Simulation summary

With LAK, we obtain for ordered Ta₀.₅Nb₀.₅C in P6̄, #174 an electronic density of states near the Fermi level (within about 0.4 eV) of 0.404 states/eV per atom.
Calculations on sodium niobate in Amm2, #38 with PBE0 yield a calculated lowest direct bandgap of 5.114 eV. Experiment gives NaNbO3 (Pbcm) a smallest direct gap of 4.45 eV (295 K, spectroscopic ellipsometry).
Calculations on Br₂F₂PbSn in P4mm, #99 with GLLB-SC yield a m_h* (harmonic average over directions) of 1.321 m_0.
Calculations on ordered CuIn₀.₇₅Ga₀.₂₅O₂ in C2/m, #12 with PBEsol yield a crystal density of 6.358 g/cm³, an avg. NN distance r_NN of 1.902 Å, a unit-cell parameter a of 11.65 Å, a b lattice parameter of 3.222 Å, a cell parameter along the c axis of 11.21 Å and a conventional-cell β of 98.86 degrees.
With r²SCAN, we obtain for calcium metaniobate in P4₂/mnm, #136 (-3.6% biaxial strain in the (001) plane, other dimensions held) a m_e* of 1.26 m_0.
Calculations on C₂N₂Nb₃Zr in P3m1, #156 with r²SCAN yield a mean atomic volume of 11.3 Å^3/atom.
With LAK, we obtain for MgPt in P2₁3, #198 an electronic density of states near the Fermi level (within about 0.2 eV) of 0.374 states/eV per atom.
Calculations on CoFePd₂ in P2/m, #10 with PBEsol yield a magnetic moment of 1.34 Bohr magnetons per atom.
With LDA, we obtain for monoclinic InSe in C2/m a Hill-averaged shear modulus G_H of 18.14 GPa and a Hill-averaged Young's modulus of 46.13 GPa.
With LDA, we obtain for Cl₂CoF₂Fe in Cmmm, #65 an electronic density of states near the Fermi level (within about 0.2 eV) of 1.603 states/eV per atom, a spin polarisation in the vicinity of the Fermi level of 22.54 % and a highest spin magnetic moment among all atomic sites of 3.353 Bohr magnetons.
With PBEsol, we obtain for ordered GaP₀.₂As₀.₈ in Cm, #8 a formation energy of -0.33 eV atom⁻¹.
With LAK, we obtain for KLaO₆Zr₂ in I4̄2m, #121 (-3.6% biaxial strain in the (001) plane) a m_e* of 1.06 m_0.
Calculations on wurtzite cadmium sulphide (at 3 GPa) with GW (G0W0 from PBE) yield a calculated lowest direct bandgap of 2.035 eV. When CdS (P63mc) at ambient pressure is measured, the band gap is 2.42 eV.
Calculations on KSrHfBiO6 in F-43m (+0.75% biaxial strain in the (001) plane) with r²SCAN (remark: doubtful) yield a m_e* of 0.36 m_0.
With PBEsol, we obtain for RbAgCl2 in P-3m1 a mean atomic volume of 26.2 Å^3/atom.
Calculations on ordered WS₀.₅Se₁.₅ in Pmn2₁, #31 (-2.25% biaxial strain in the (001) plane) with GW (G0W0 from PBE) yield a calculated E_g of 1.20 eV.
With PBE, we obtain for a freestanding sheet of PtS₂Se₂Zr (+0.8% biaxial strain in its plane) (remark: doubtful) an electron affinity χ of 5.22 eV.
With PBEsol, we obtain for CoIr in R3̄m, #166 (-1.6% biaxial strain in the (0001) plane) a magnetic moment of 0.00 Bohr magnetons per atom.
Calculations on ordered Mg₀.₂Hg₀.₂Zn₀.₆S in R3m, #160 with PET-MAD-S 1.6 (machine-learned potential) yield a formation energy of -0.97 eV atom⁻¹.
Calculations on rock-salt barium sulfide (+1% uniaxial strain along [001]) with PBEsol yield a mean atomic volume of 32.1 Å^3/atom. As measured, unstrained BaS (Fm-3m) has a volume of 32.58 Å³/atom (diffraction).
Calculations on Fe₂O₈Pb₃ in C2, #5 with r²SCAN yield a highest spin magnetic moment among all atomic sites of 3.800 Bohr magnetons.
With PBE, we obtain for AlIn₃N₆Sc₂ in P31m, #157 (remark: doubtful) a m_h* (harmonic average over directions) of 0.576 m_0.
Calculations on a freestanding sheet of hafnium diselenide with LDA yield a formation energy of -1.28 eV atom⁻¹.
With PBE, we obtain for ordered Sr₀.₅Ca₀.₅CuSb in P3̄m1, #164 (-1% uniaxial strain along [0001]) a unit-cell parameter a of 4.519 Å, a cell parameter along the c axis of 8.472 Å, a crystal density of 5.523 g/cm³, an avg. NN distance r_NN of 2.853 Å, a minimum distance from Ca to its nearest neighbors of 3.255 Å and a d_max from Ca to its first coordination shell of 3.301 Å.